DFT results

Q: What does DFT-PBE give for HfNbTe₄ (space group P2/m, no. 10)?
A: The density of states N(E) averaged over approximately E_F ± 0.2 eV is 0.584 states/eV per atom.

Task: estimate the rigid-ion Morse (force field) result for ZrGeO₄ (space group P-4m2, no. 115).
Answer: mean atomic volume 10.9 Å³ per atom
Experimentally, ZrGeO4 (I41/a) has a volume of 10.41 Å³/atom (diffraction).

Q: What does DFT-PBE give for Pt₄GeSi₃ (space group R3m, no. 160)?
A: The density ρ is 12.48 g/cm³, the mean NN distance is 2.516 Å, the cell length a is 7.044 Å, the c lattice constant is 8.703 Å and the avg. NN distance at the Pt site (13 neighbors) is 2.977 Å.

Task: estimate the SevenNet-0 (machine-learned potential) result for AuCuSn₈ (space group C222, no. 21) (-0.8% strain applied along the [010] axis).
Answer: strain energy 0.146 meV atom⁻¹ and σ (uniaxial, tension positive) -0.215 GPa

Task: estimate the DFT (LDA) result for TaMoC2 (space group P-3m1).
Answer: density of states N(E) averaged over approximately E_F ± 0.2 eV 0.561 states/eV per atom and mean Fermi velocity ⟨v_F⟩ 3.943 10⁵ m/s

Task: estimate the vdW-DF-cx result for YNi₂B₂C (space group I4/mmm, no. 139) (+2% equibiaxial strain in (001)).
Answer: mean atomic volume 10.8 Å³ per atom

Task: estimate the DFT-PBEsol result for MgZnO₂ (space group Pmn2₁, no. 31) (under 10 GPa).
Answer: computed energy gap 1.96 eV
In the lab, MgZnO2 (alloy, P63mc) shows a band gap of 4.5 eV (film).

Task: estimate the mBJ result for GeSi₃ (space group Fmm2, no. 42) (-1.5% strain applied along the [001] axis).
Answer: computed smallest valence-to-conduction band gap at the same k-point 0.761 eV

Task: estimate the DFT (LDA) result for Cd3S2Te (space group P3m1).
Answer: lowest zone-centre optic mode frequency (negative when imaginary) 28.77 cm^-1

Q: What does PBE+D3(BJ) give for TaSnS₄ (space group P2/m, no. 10)?
A: The formation energy from the elements is -0.81 eV atom⁻¹.

Task: estimate the RPBE result for ZrS₂ (space group P4₂/nmc, no. 137).
Answer: computed smallest valence-to-conduction band gap at the same k-point 0.906 eV

Q: What does DFT-PBEsol give for Ba₂LaPaO₆ (space group Fm-3m, no. 225)?
A: The formation energy from the elements is -3.26 eV atom⁻¹.

Q: What does rVV10 give for 3R-MoSe₂ (space group R3m, no. 160)?
A: The density ρ is 6.598 g/cm³, the mean NN distance is 2.569 Å, the cell length a is 3.360 Å, the c lattice constant is 19.60 Å and the avg. NN distance at the Se site (3 neighbors) is 2.570 Å.
In the lab, MoSe2 (R3m) shows a = 3.292, c = 19.392 Å (3-layer polytype, powder). In the lab, MoSe2 (hexagonal, P63/mmc) shows a density of 6.9 g/cm³ (298 K).

Q: What does SevenNet-0 (machine-learned potential) give for RbLiTa₂O₆ (space group Amm2, no. 38) (remark: without LO-TO splitting)?
A: The maximum zone-center phonon frequency (no LO-TO splitting) is 833 cm^-1.

Q: What does MACE-MPA-0 (machine-learned potential) give for B3 ZnO?
A: The bulk modulus K is 129 GPa.
Measurements on ZnO (P63mc) find a bulk modulus of 141.4 GPa.

Q: What does PET-OMat-S (machine-learned potential) give for Pt₂Ni₂GeSi₃ (space group Pm, no. 6) (+0.8% equibiaxial strain in (001))?
A: The mean atomic volume is 14.3 Å³ per atom.

Task: estimate the GFN1-xTB (tight binding) result for GeSi₃C₃Sn (space group R3m, no. 160) (+0.5% strain applied along the [1-100] axis).
Answer: density of states N(E) averaged over approximately E_F ± 0.2 eV 0.112 states/eV per atom

Q: What does EAM (force field) give for TaW (space group Cmmm, no. 65) (remark: without LO-TO splitting)?
A: The maximum zone-center phonon frequency (no LO-TO splitting) is 198 cm^-1.

Q: What does DFT-PBE give for TiRuIr₂O₈ (space group Cmm2, no. 35)?
A: The mean atomic volume is 10.9 Å³ per atom.

Q: What does DFT-PBEsol give for In₂AlN₃ (space group P3m1, no. 156) (-2% equibiaxial strain in (10-10))?
A: The computed smallest valence-to-conduction band gap at the same k-point is 0.169 eV.

Q: What does MACE-MPA-0 (machine-learned potential) give for Cd₂Mn₂O₇ (space group Fd-3m, no. 227)?
A: The bulk modulus K is 129 GPa.

Q: What does SevenNet-0 (machine-learned potential) give for PtRuGeSi (space group Pmc21)?
A: The mean atomic volume is 15.4 Å³ per atom.

Task: estimate the PBE+D3(BJ) result for Fe₂SeTe (space group P4/nmm, no. 129) (+1% strain applied along the [110] axis).
Answer: density of states N(E) averaged over approximately E_F ± 0.2 eV 0.719 states/eV per atom, spin polarisation in the vicinity of the Fermi level 20.45 %, largest on-site spin moment 1.863 μ_B, strain energy 0.867 meV atom⁻¹ and σ (uniaxial, tension positive) 1.370 GPa

Q: What does DFT (LDA) give for GaY₃N₄ (space group P3m1, no. 156) (remark: doubtful: it relaxed to a cell whose proportions differ from the given one's by over 8%)?
A: The mean atomic volume is 15.3 Å³ per atom.

Task: estimate the DFT-PBEsol result for Pb2SnTiO6 (space group Pmm2) (+4.5% shear strain between [100] and [001]).
Answer: computed smallest valence-to-conduction band gap at the same k-point 1.873 eV

Task: estimate the PBE0 result for FeSi-type RuSi (space group P2₁3, no. 198) (remark: doubtful: the step to a band edge, which was taken from another method's bands, may not hold here).
Answer: computed energy gap 1.34 eV
Experimentally, it has a band gap of 0.31 eV (activated resistivity).

Task: estimate the DFT (r2SCAN) result for CaPbSn₂O₆ (space group P4/mmm, no. 123).
Answer: elastic stiffness constant C33 320.0 GPa, elastic stiffness constant C44 81.53 GPa, polycrystalline Poisson's ratio ν (Hill average) 0.269, longitudinal sound speed in the polycrystalline material 6.371 km/s, transverse sound velocity v_t of the polycrystalline aggregate 3.579 km/s and θ_D from the mean sound velocity 501.2 K

Q: What does DFT (r2SCAN) give for BaZrAl₄Ge₄ (space group P2/m, no. 10)?
A: The density of states N(E) averaged over approximately E_F ± 0.2 eV is 0.408 states/eV per atom.

Q: What does DFT-PBEsol give for rutile WO2 (space group P42/mnm)?
A: The mean atomic volume is 11.0 Å³ per atom.
Measurements on WO2 (P21/c) find a volume of 11.09 Å³/atom (diffraction).

Task: estimate the GW (G₀W₀@PBEsol) result for γ-CuI (space group F-43m).
Answer: computed energy gap 1.91 eV
Measurements on it find a band gap of 3.1 eV (approximate value).

Q: What does DFT-PBE give for Sr2ZrRuO6 (space group P4/mmm) (remark: doubtful)?
A: The avg. NN distance at the Zr site (6 neighbors) is 2.057 Å.

Task: estimate the DFT (r2SCAN) result for Fe₃Co₂Pt (space group P4/mmm, no. 123).
Answer: net spin moment 2.14 μB/atom